1. BaCu2Se2 (P-3m1), (11-20) facet, d_slab = 10.4 Å: HISS+SOC theoretical smallest valence-to-conduction band gap at the same k-point 2.178 eV [measured: bulk BaCu2Se2 (Pnma): band gap 1.63 eV (diffuse reflectance)]